Task: estimate the PBEsol result for orthorhombic Ti₂Nb₂NiAl₇ (Imm2).
Answer: density of states within about 0.4 eV of the Fermi level 0.581 states/eV per atom

Q: What does SCAN+rVV10 give for Sc2NbB6 (P6/mmm)?
A: The formation energy is -0.94 eV/atom.

Q: What does PBEsol give for hexagonal YGaGe (P6₃/mmc)?
A: The density of states within about 0.2 eV of the Fermi level is 0.284 states/eV per atom, the shear modulus (Hill average) is 35.49 GPa, the Young's modulus (Hill average) is 92.74 GPa, the elastic constant C11 is 130.1 GPa, the elastic constant C12 is 94.96 GPa and the elastic constant C13 is 40.46 GPa.

Q: What does r2SCAN give for BaSr2Mg3O6 (C2)?
A: The volume is 15.8 Å³/atom.

Q: What does r2SCAN give for tetragonal Li₂CdSiTe₄ (I4̄2m) (under uniaxial strain of -1.5% in the [001] direction)?
A: The volume is 30.4 Å³/atom.

Q: What does r2SCAN+D3(BJ) give for monoclinic C₄H₃BrN₂ (P2₁/c)?
A: The shortest distance from H to its first shell of neighbours is 1.085 Å and the longest distance from H to its first shell of neighbours is 1.086 Å.

Q: What does HSE06 give for tetragonal SrMg₂Zn₂ (I4/mmm) (remark: without LO-TO splitting)?
A: The highest zone-center phonon is 234 cm-1.

Task: estimate the PBEsol result for monoclinic Ba₂BiTaO₆ (+1.5% strain along the [001] axis, no transverse cell relaxation).
Answer: onset of strong absorption (10 per μm) 3.218 eV, reflectance at 589 nm 20.04 %, refractive index at 589 nm 2.621, extinction coefficient at 589 nm 0.000, refractive index at 193 nm 1.752 and extinction coefficient at 193 nm 1.326

As measured, unstrained SiC (P3m1) has a volume of 10.34 Å³/atom (diffraction).
Q: What does PET-OMAD-S (machine-learned potential) give for 15R-SiC (R3m) (-1.6% uniaxial strain along [1-100])?
A: The volume is 10.2 Å³/atom.

Task: estimate the optB88-vdW result for tetragonal VAg₆In (P4/mmm) (remark: not the ground state).
Answer: magnetic moment 0.40 μB/atom

Task: estimate the MACE-MPA-0 (machine-learned potential) result for Ta2FeIr2CoAl2 (P-4m2) (remark: doubtful: it relaxed to a cell whose proportions differ from the given one's by over 8%).
Answer: elastic constant C44 120.2 GPa, Poisson's ratio (Hill average) 0.392, longitudinal speed of sound in a polycrystal 4.639 km/s, transverse speed of sound in a polycrystal 1.955 km/s and elastic Debye temperature 272.1 K

Task: estimate the vdW-DF-C09 result for hexagonal CaPdP (P6₃/mmc) (+1% isotropic strain within the (101̄0) plane).
Answer: computed band gap 0.00 eV

Q: What does HSE06 give for orthorhombic TiNiAl₄ (I2₁2₁2₁)?
A: The density of states within about 0.4 eV of the Fermi level is 0.368 states/eV per atom.

Task: estimate the r2SCAN result for tetragonal Fe₃Ir₄Si (I4/mmm) (remark: not the ground state; doubtful: it relaxed to a cell whose proportions differ from the given one's by over 8%).
Answer: volume 13.4 Å³/atom

Task: estimate the SevenNet-0 (machine-learned potential) result for monoclinic PbCrF₄ (C2/m).
Answer: lowest optical phonon at the zone centre (negative if imaginary) 69.34 cm⁻¹

Q: What does BEEF-vdW give for Ti5Ga6 (Cmmm) (remark: doubtful: it includes the strain energy of another functional's geometry)?
A: The formation energy is -0.37 eV/atom.